{"compound": "ordered Mg0.375Cd0.625Te", "space_group": "Amm2", "system": "substitutional Hg on the Cd site (site 3 of 3), 1 in 10", "method": "GGA-PBE", "cell parameter a [Å]": 4.661, "b [Å]": 9.313, "c-axis length [Å]": 26.24, "mean distance between the dopant and its 4 nearest neighbours [Å]": 2.876, "ΔV_atom/V_atom [%]": 0.099}
{"compound": "ordered Sc0.5Ga0.5N", "space_group": "P3m1", "system": "(11-20)-oriented surface, 5.0 Å film", "method": "GGA-PBEsol", "conduction band minimum below the vacuum level [eV]": 2.90}
{"compound": "cesium aluminum gallium sulfide (Cs2AlGaS4)", "space_group": "C2", "method": "GW (G0W0 from PBE)", "calculated VBM–CBM gap [eV]": 5.02}
{"compound": "InSb3Se2Te4", "space_group": "Cm", "method": "GGA-PBE", "minimum interatomic distance [Å]": 2.784}
{"compound": "HfZr2CN2", "space_group": "Immm", "system": "neutral C vacancy, 30-atom cell, from the pure elements", "method": "PET-OMAD-S (machine-learned potential)", "E_f [eV]": 1.88}
{"compound": "BaPbHfZrO6", "space_group": "Pmmm", "method": "GGA-PBEsol", "atomic volume [Å^3/atom]": 14.2}
{"compound": "Al2B3P5", "space_group": "Cm", "system": "(010) surface, 5.1 Å film", "method": "DFT-LDA", "VBM depth below vacuum [eV]": 5.21}
{"compound": "CoTi intermetallic", "space_group": "Pm-3m", "system": "(110)-oriented surface, 4.2 Å film", "method": "GGA-PBEsol", "remark": "doubtful", "WF [eV]": 4.11}
{"compound": "tantalum niobium carbide (Ta2NbC3)", "space_group": "P-3m1", "system": "neutral Ta on the Nb site, 24-atom cell, from the pure elements", "method": "DFT-LDA", "E_f [eV]": -0.07}
{"compound": "t-HfO2", "measured": "HfO2 (P21/c): volume 11.53 Å³/atom (diffraction)", "method": "PET-OMAD-S+D3(BJ) (machine-learned potential)", "atomic volume [Å^3/atom]": 10.7}
{"compound": "CsCl-type CsAu", "system": "(110)-oriented surface, 6.2 Å film", "measured": "CsAu (Pm-3m): electron affinity 1.4 eV", "method": "GGA-PBEsol", "conduction band minimum below the vacuum level [eV]": 2.10}
{"compound": "ordered Sr0.375Ca0.625", "space_group": "I4/mmm", "method": "GGA-PBE", "enthalpy of formation [eV atom⁻¹]": 0.02}
{"compound": "PdPt5Ge3", "space_group": "Amm2", "system": "(010) surface, 5.9 Å film", "method": "PET-OMat-S (machine-learned potential)", "surface energy [J m-2]": 1.21}
{"compound": "α-AgGaO2", "space_group": "R-3m", "system": "(11-20) surface, 6.0 Å film", "method": "r²SCAN", "surface energy [J m-2]": 1.05}
{"compound": "Ga3AlAs2P2", "space_group": "P1", "system": "Pb substituting for Ga (site 3 of 3), 1 in 12", "method": "r²SCAN+rVV10", "remark": "doubtful: it includes the strain energy of another functional's geometry", "substitution energy [eV]": 2.27}
{"compound": "ordered In0.4Ga0.6As", "space_group": "C2", "measured": "In0.4Ga0.6As (alloy, F-43m): highest zone-centre phonon 260 cm⁻¹ (far-infrared reflectivity)", "method": "PET-OMat-S (machine-learned potential)", "remark": "without LO-TO splitting", "highest phonon wavenumber at q = 0 (without LO–TO splitting) [cm^-1]": 241}
{"compound": "ordered Ge0.75Sn0.25", "space_group": "P2_1/m", "system": "(010)-oriented surface, 6.2 Å film, hydrogen-capped", "method": "r²SCAN", "conduction band minimum below the vacuum level [eV]": 3.15}
{"compound": "ordered Hf0.75Zr0.25S2", "space_group": "P2/m", "method": "DFT-LDA", "enthalpy of formation [eV atom⁻¹]": -1.82}
{"compound": "Ba2TiSnO6", "space_group": "Fm-3m", "system": "neutral Ba vacancy, 30-atom cell, from the pure elements", "method": "DFT-LDA", "E_f [eV]": 9.74}
{"compound": "SbSI", "space_group": "P2_1/m", "measured": "SbSI (Pnma): band gap 1.88 eV", "method": "PBEsol0", "calculated VBM–CBM gap [eV]": 2.50}
{"compound": "In2AlSb2As", "space_group": "P3m1", "system": "(11-20)-oriented surface, 8.9 Å film", "method": "PBE+D3", "VBM depth below vacuum [eV]": 4.79}
{"compound": "InGaSSe", "space_group": "R3m", "system": "two-dimensional (2D) nanosheet, 1 layer", "method": "PBE+D3(BJ)", "mean nearest-neighbor separation [Å]": 2.511, "thickness t measured between outermost atomic centres [Å]": 5.052, "cell parameter a [Å]": 3.794}
{"compound": "ordered GaTe0.5Se0.5", "space_group": "P3m1", "method": "PBE+D3(BJ)", "enthalpy of formation [eV atom⁻¹]": -0.42}
{"compound": "ordered W0.375Mo0.625N", "space_group": "P-6m2", "method": "BLYP", "mean density of states in a window of roughly ±0.4 eV centred on E_F [states/eV per atom]": 0.402}